Formula, Symmetry, System, Method, Volume [Å³/atom], observed
tungsten(IV) sulfide (WS2), No. 194, +3% uniaxial strain along [11-20], PET-MAD-S 1.6+D3(BJ) (machine-learned potential), 18, unstrained WS2 (P63/mmc): volume = 17.68 Å³/atom (diffraction)
ordered Hf0.6Zr0.4N, No. 12, -1% uniaxial strain along [100], PBE, 12, -
Ag2TaNbS6, P4/m, at 6 GPa, PBE, 19, -
SnGe5N8, R-3m, -, PET-OMat-S (machine-learned potential), 11, -
K3B2Nb3O12, P31m, +2.4% biaxial strain in the (0001) plane, PBEsol, 14, unstrained K3B2Nb3O12 (P31m): volume = 13.16 Å³/atom (diffraction)
WTiMo2Te8, No. 6, -, PBE+D3(BJ), 24, -
SrPbCl4, No. 129, -, r2SCAN+D3(BJ), 27, -
EuPdPtAs2, No. 129, -3% biaxial strain in the (001) plane, SevenNet-0 (machine-learned potential), 20, -
HfTi2N3, No. 12, +3% biaxial strain in the (001) plane, PBEsol, 10, -
TiTa2NbCo8, No. 160, +0.8% uniaxial strain along [0001], MACE-MPA-0 (machine-learned potential), 13, -
LaSbTe, No. 129, -1.6% biaxial strain in the (110) plane, PBE, 31, -
Ge3N2P2, No. 6, +2% biaxial strain in the (001) plane, SevenNet-0 (machine-learned potential), 17, -
ordered Zn0.5Cd0.5Se, No. 156, -, MACE-MPA-0 (machine-learned potential), 27, -
carborundum (SiC), No. 156, +2% uniaxial strain along [0001], PET-OMat-S (machine-learned potential), 11, unstrained SiC (R3m): volume = 10.36 Å³/atom (diffraction)
MoPt, No. 187, -3% biaxial strain in the (0001) plane, WC, 14, -
ordered In0.75Ga0.25Te, No. 156, -, PET-OMAD-S+D3(BJ) (machine-learned potential), 31, -
HfNb2Mo3N6, No. 156, -1.5% uniaxial strain along [1-100], r2SCAN, 10, -
Ge2Si, C2/m, +1% biaxial strain in the (001) plane, GFN1-xTB (tight binding), 24, -
zinc silicon nitride (ZnSiN2), No. 14, -, PBE, 11, -
rutile NiF2, P42/mnm, +0.8% biaxial strain in the (001) plane, MACE-MPA-0 (machine-learned potential), 11, unstrained NiF2 (P42/mnm): volume = 11.11 Å³/atom (diffraction)
ordered Si0.5Ge2.5N4, No. 9, -2.4% biaxial strain in the (001) plane, PET-OMat-S (machine-learned potential), 12, -
Cu2SnWO6, R-3, -, LAK, 11, -
ordered GaP0.4As0.4Sb0.2, No. 44, -, PET-MAD-S 1.6 (machine-learned potential), 23, -
Pb3ZrTi2O9, No. 25, +2% biaxial strain in the (100) plane, r2SCAN, 14, -